DFT results

| formula | symmetry | case | experimental value | theory | remark | result |
|---|---|---|---|---|---|---|
| ZnCd₂CaO₄ | P3m1, trigonal | - | - | PET-OMat-S (machine-learned potential) | - | bulk modulus 91 GPa |
| SnAl₂PbO₆ | R32, rhombohedral | - | - | DFT-PBEsol | - | volume per atom 10.6 Å^3/atom |
| SnZn₃Pd₃Ge | Pm, monoclinic | - | - | DFT-PBE | doubtful: it includes the strain energy of another functional's geometry | enthalpy of formation -0.29 eV atom⁻¹ |
| NiSi2 | Fm-3m | - | volume = 13.17 Å³/atom (diffraction) | DFT (LDA) | - | volume per atom 12.8 Å^3/atom |
| ordered AlP₀.₂₅As₀.₇₅ | R3m, rhombohedral | (0001) in-plane biaxial strain of -1.5% | - | DFT-PBEsol | without LO-TO splitting | top zone-centre optical mode 438 cm-1 |
| MnCs₆O₄ | P6₃mc, hexagonal | - | - | DFT-r2SCAN | - | total magnetic moment per atom 0.00 μ_B/atom |
| Sn₂GeC | P-4m2, tetragonal | - | - | DFT-PBE | - | volume per atom 22.5 Å^3/atom |
| ordered Hf₀.₂₅Zr₀.₇₅Se₂ | P-43m, cubic | - | - | DFT-PBEsol | - | enthalpy of formation -1.10 eV atom⁻¹ |
| α-gallium nitride | - | - | volume = 11.52 Å³/atom (diffraction) | revPBE+D3 | - | volume per atom 12.0 Å^3/atom |
| Pb2SnTiO6 | P4mm | - | - | DFT-PBE | - | density 7.636 g/cm^3; average nearest-neighbour interatomic distance 2.059 Å; cell length a 3.876 Å; cell parameter along the c axis 9.801 Å; closest interatomic contact involving lead 2.509 Å |
| In₃P₂As | Imm2, orthorhombic | - | - | DFT-PBEsol | - | lowest zone-centre optic mode frequency (negative when imaginary) 55.88 cm-1 |
| WMo3N4 | P3m1 | -0.8% biaxial strain in the (0001) plane | - | DFT (LDA) | - | cell length a 2.796 Å; cell parameter along the c axis 22.65 Å; density 11.43 g/cm^3; average nearest-neighbour interatomic distance 2.128 Å; min. W–1NN distance 2.103 Å; distance from W to its farthest first-shell neighbor 2.177 Å |
| Ni3Si | Pm-3m | - | - | DFT-PBEsol | - | mean Fermi velocity ⟨v_F⟩ 1.661 10⁵ m/s |
| Co₂Ta | Fd-3m, cubic | lattice fixed to that of HfCo₂ | - | DFT (LDA) | doubtful: the average over energy may be far from the value at the Fermi level itself, and can even change the other way | density of states N(E) averaged over approximately E_F ± 0.2 eV 1.617 states/eV per atom; DOS spin polarization near E_F -17.97 % |
| magnesium phosphide | Pn-3m, cubic | - | volume = 20.75 Å³/atom (diffraction) | r²SCAN+D3(BJ) | - | volume per atom 21.1 Å^3/atom |
| Al₅Ga₂As₇ | C2, monoclinic | ordered C2 structure with 48% unlike-atom pairs | - | GFN1-xTB (tight binding) | - | arithmetic mean of the Voigt and Reuss shear moduli 28.45 GPa; Young's modulus E in the Hill approximation 74.31 GPa |